Calculated properties

L10 NiFe; MS1; net magnetization: 1.71 μB per atom [measured: Fe0.5Ni0.5 (alloy, Fm-3m): saturation moment per atom 1.65 μB (magnetisation)]
rhombohedral Mo₄Se₃ (R3̄m), keeping the Bi₄Se₃ lattice; HISS; net magnetization: 0.89 μB per atom
orthorhombic NiZnSi (Pmmm), keeping the NiZnGa lattice; AM05; net magnetization: 0.00 μB per atom
FeCu2Ga4 (I4/mmm), on the lattice of FeCu2Al4; DFT-PBEsol; net magnetization: 0.04 μB per atom